DFT-r2SCAN predicts that hexagonal GaTiB (P-6m2) (+1% biaxial strain in the (0001) plane, other dimensions held) has an electronic density of states near the Fermi level (within about 0.2 eV) of 0.154 states/eV per atom, a mean Fermi velocity ⟨vF⟩ of 3.163 10⁵ m/s, an E_strained − E_unstrained of 3.667 meV per atom and a half-trace of the in-plane stress tensor (compression negative) of 4.675 GPa.
MACE-MPA-0 (machine-learned potential) gives orthorhombic Cu2SiS3 (Imm2) (-0.75% biaxial strain in the (010) plane) a volume of 17.6 Å³ per atom.
PET-MAD-S 1.6 (machine-learned potential) predicts that orthorhombic In4P3Bi (Amm2) (on the lattice of In4As3Bi) (remark: without LO-TO splitting) has a top zone-centre optical mode of 279 cm^-1.
DFT-r2SCAN predicts that orthorhombic CdCaO2 (Pnma) has a lowest zone-center optical phonon frequency (negative if imaginary) of -42.13 cm^-1, an average high-frequency dielectric constant of 4.560 and a polarization-averaged long-wavelength refractive index of 2.135.
DFT-PBEsol predicts that hexagonal KO (P63/mmc) (remark: without LO-TO splitting) has a top zone-centre optical mode of 803 cm^-1. Measurements on KO (Cmce) find a highest zone-centre phonon of 762 cm⁻¹ (powder, Raman).
r2SCAN-L predicts that orthorhombic Ir4LuLaB4N2 (Cmmm) has a heat of formation of -0.93 eV atom⁻¹.
DFT-PBEsol predicts that Mg2ZrTiO6 (C2/m) has a heat of formation of -3.02 eV atom⁻¹.
DFT-r2SCAN gives SrBO3 (P1) an ε(0) of 7.0.